First-principles data

formula; symmetry; case; theory; remark; calculated electronic band gap [eV]; measured
Sb2SeTe2; R3m; -; r²SCAN+D3(BJ); -; 0.46; Sb2SeTe2 (alloy, R-3m): band gap = 0.24 eV (300 K, infrared transmission)
HfSnS4; Imma; (110)-oriented surface, t_film = 10.2 Å; HSE06@PBE; -; 1.98; -
Sn3S2Se4; C2/m; sheet, 1 monolayer; HSE06@PBE; -; 1.61; -
Hf2SnGeO8; I-4m2; -; GGA-PBE; -; 3.09; -
LaOBiS2; -; sheet; HSEsol; -; 1.32; -
YAlO3; Imma; -; PBE0@PBE; -; 6.98; -
Ni2HfTiO6; R3; -; PBEsol+U; -; 3.18; -
NiPdSi; Amm2; -; DFT-LDA; -; 0.00; -
KNaTaNbO6; Pmmm; -; HSE06@PBE; -; 3.66; -
Mg5S3Se2; R3m; (11-20)-oriented surface, t_film = 8.2 Å; HSE; -; 3.98; -
C; Fmmm; sheet, number of layers: 5; GGA-PBE; -; 0.00; "C (graphene): band gap = 0.5 eV (monolayer, film, epitaxial layer periodically bonded to SiC substrate, grown at 1360 C; not free-standing graphene, angle-resolved photoemission)"
SnGeSe2; Pmc21; -; PBE0@PBE; -; 1.55; -
Sn2Pt2Se5S3; -; sheet; GGA-PBE; -; 0.76; -
CaZrS3; R32; -; GGA-PBE; -; 1.50; -
Zn3S2Se; Imm2; (100)-oriented surface, t_film = 7.7 Å; GGA-PBEsol; -; 2.27; -
AlGa5N6; P31m; -; HSE06@PBE; -; 3.34; -
CdZn5S4TeSe; Cm; -; PBE0@PBE; -; 2.61; -
In2Al2PAs3; Cm; (010) surface, 4.1 Å film; GGA-PBEsol; -; 1.73; -
zinc-blende InAs; F-43m; (110) surface, 13.1 Å film; HSE06+D3(BJ); -; 1.08; bulk InAs (F-43m): band gap = 0.41 eV (12 K, photoluminescence)
In2O3; C2/c; (001)-oriented surface, t_film = 10.6 Å; r²SCAN; -; 1.82; bulk In2O3 (cubic bixbyite, Ia-3): band gap = 2.9 eV
CdMg4Te5; Cm; -; GGA-PBEsol; -; 1.64; -
BaAl2Si2; Pnma; -; GGA-PBE; -; 0.00; -
GaAl4PSb4; R3m; (11-20)-oriented surface, t_film = 4.3 Å; GGA-PBE; -; 1.54; -
FeF2; P42/mnm; -; GGA-PBE; not the ground state; 0.00; -